Computed values

* CaBiO2Cl in Cmcm: MVS theoretical smallest direct gap 4.546 eV
* BeSe in P42/mnm, -1% uniaxial strain along [001]: HSE06 theoretical smallest direct gap 4.425 eV, strain energy E_s 0.845 meV per atom, uniaxial stress σ (positive in tension) -1.473 GPa [experiment: unstrained BeSe (zincblende, F-43m): smallest direct gap 5.5 eV (direct gap at zone centre)]
* BaPtSeO6 in P312, on the lattice of BaPtTeO6: PBEsol theoretical smallest direct gap 1.648 eV
* CGeSi6Sn4 in C2, -1.2% biaxial strain in the (001) plane: HISS (remark: doubtful) theoretical smallest direct gap 0.357 eV
* Cd3HgTe6Zn2 in Cm: HISS theoretical smallest direct gap 1.668 eV, directional harmonic mean hole mass ⟨1/m_h*⟩⁻¹ 0.248 m0
* ScInN2 in P-4m2, +0.75% uniaxial strain along [001]: sX-LDA theoretical smallest direct gap 2.441 eV
* CaS3Sr2 in P-3m1: HSE06 theoretical smallest direct gap 4.072 eV
* ordered CaTiSn0.5Si0.5O5 in C2, +0.75% biaxial strain in the (010) plane: HSE06 theoretical smallest direct gap 4.425 eV, strain energy E_s 0.840 meV per atom, avg. in-plane stress (+ = tension) 1.429 GPa
* AgAlCd2Te4 in I-42m, at 1.5 GPa: r2SCAN+rVV10 theoretical smallest direct gap 1.524 eV
* AgLaO2 in P63/mmc: HISS theoretical smallest direct gap 4.716 eV
* CSe2 in Cmce, at 4.5 GPa: HISS theoretical smallest direct gap 2.174 eV
* AgAlS2 in P3m1: SCAN theoretical smallest direct gap 2.345 eV [experiment: AgAlS2 (I-42d): band gap 3.13 eV (single crystal, room-temperature gap)]
* ordered Zn0.6Mg0.4S0.2Te0.8 in R3m, on the lattice of Cd3Mg2STe4: LDA theoretical smallest direct gap 0.170 eV
* wurtzite OZn in P63mc, -3% biaxial strain in the (10-10) plane, other dimensions held: LDA theoretical smallest direct gap 0.819 eV [experiment: unstrained OZn (wurtzite, P63mc): band gap 3.35 eV (300 K, direct)]
* CuAl2AsTe2 in I-4m2: GW (G₀W₀@r2SCAN) theoretical smallest direct gap 1.560 eV
* CsSbZn in P63/mmc: r²SCAN theoretical smallest direct gap 0.828 eV
* BiTeBr in P21/m: DD-r2SCANH+SOC theoretical smallest direct gap 1.466 eV [experiment: BiTeBr (P3m1): smallest direct gap 0.5 eV (295 K, absorption edge)]
* AgLaLi2P2 in P-3m1, -3% uniaxial strain along [0001]: PBEsol+D3(BJ) (remark: doubtful: the gap is so narrow that the bands may be crossed or inverted) theoretical smallest direct gap 0.071 eV
* Ba4Hf3O10 in I4/mmm, at 4 GPa: r2SCAN0 theoretical smallest direct gap 6.444 eV
* AlCl3 in R-3: rVV10 theoretical smallest direct gap 5.112 eV
* Al2GeSe in I-42d: HSE06 theoretical smallest direct gap 2.000 eV, directional harmonic mean hole mass ⟨1/m_h*⟩⁻¹ 0.510 m0
* F3MoNa3O3 in R3, -3% biaxial strain in the (0001) plane: r2SCAN0 theoretical smallest direct gap 6.848 eV
* H5NBr2 in Imm2: HSE06+D3 theoretical smallest direct gap 5.706 eV
* zinc-blende CdTe, +4.5% uniaxial strain along [110], other dimensions held: HSE06 theoretical smallest direct gap 1.276 eV [experiment: unstrained CdTe (F-43m): band gap 1.45 eV (bulk)]
* ordered Sn0.375Si0.625 in R3m, at 4 GPa: HSEsol theoretical smallest direct gap 0.704 eV
* ordered AlAs0.5Sb0.5 in Pmm2: HSE06 theoretical smallest direct gap 1.244 eV
* BeTe in P-3m1: TASK theoretical smallest direct gap 3.829 eV [experiment: BeTe (F-43m): smallest direct gap 4.1 eV (298 K)]
* ordered Sc0.5Al0.5N in Pmmn: BLYP theoretical smallest direct gap 1.047 eV
* AlAsGa2P2 in I-4m2, -2.25% biaxial strain in the (001) plane, other dimensions held: DD-RSH-CAM theoretical smallest direct gap 2.447 eV
* CdO6Sr5 in C2/m: HSE06 theoretical smallest direct gap 4.201 eV
* K2Sn2PSb in P3m1, on the lattice of Rb2Sn2PSb: HSE06 theoretical smallest direct gap 0.420 eV
* YSc6InN8 in Cmmm: SCAN0 theoretical smallest direct gap 2.427 eV